r²SCAN run on GdFeO3-type BaS3Zr finished: cell volume per atom = 25.1 Å^3/atom
r²SCAN run on ordered Cs0.75Li0.25Ge [#62] finished: cell volume per atom = 35.5 Å^3/atom
r²SCAN run on In2TaO5 [Cmmm] finished: cell volume per atom = 16.1 Å^3/atom
r²SCAN run on Nb2O3 [R-3] finished: cell volume per atom = 13.7 Å^3/atom
r2SCAN+rVV10 run on AuSb5Ti3 [#2] finished: cell volume per atom = 20.9 Å^3/atom
r²SCAN run on Cs4SiTe4 [P-43m] finished: cell volume per atom = 48.3 Å^3/atom; vs expt.: Cs4SiTe4 (P-43n): volume 47.64 Å³/atom (293 K, diffraction)
r2SCAN+rVV10 run on Na3Nb2Se6 [#162] finished: cell volume per atom = 25.0 Å^3/atom
r²SCAN run on Fe4W [#69] finished: cell volume per atom = 12.7 Å^3/atom
r2SCAN+rVV10 run on MoO7Zr2 [#127] finished: cell volume per atom = 12.1 Å^3/atom
r²SCAN run on B2BeO4 [#82] finished: cell volume per atom = 6.9 Å^3/atom
r²SCAN run on Sc2W [#227] finished: cell volume per atom = 21.0 Å^3/atom
r2SCAN+rVV10 run on PdS2Ti [#2] finished: cell volume per atom = 16.8 Å^3/atom
r2SCAN+U run on LiNi3O8P2 [#2] finished: cell volume per atom = 9.3 Å^3/atom
r2SCAN+U run on Cu3O5V [#12] finished: cell volume per atom = 11.5 Å^3/atom
r²SCAN run on KNdAg6Sc3NbO12 [P312] finished: cell volume per atom = 15.1 Å^3/atom
r²SCAN run on Fe6TiV [#166] finished: cell volume per atom = 12.3 Å^3/atom
r2SCAN+U run on Mn2O5W [#15] finished: cell volume per atom = 12.0 Å^3/atom
r²SCAN run on FrDy2AlO5 [P-6m2] finished: cell volume per atom = 14.9 Å^3/atom
r²SCAN run on PtSe2Sr [#148] finished: cell volume per atom = 25.2 Å^3/atom
r²SCAN run on FeNi2Re [#123] finished: cell volume per atom = 11.8 Å^3/atom
r²SCAN run on InNZn2 [#1] finished: cell volume per atom = 15.3 Å^3/atom
r²SCAN run on Nb6Si [#59], non-spin-polarized finished: cell volume per atom = 18.0 Å^3/atom
r2SCAN+rVV10 run on IrO7V2 [#52] finished: cell volume per atom = 10.2 Å^3/atom
r²SCAN run on GaO3Tl [#194] finished: cell volume per atom = 12.3 Å^3/atom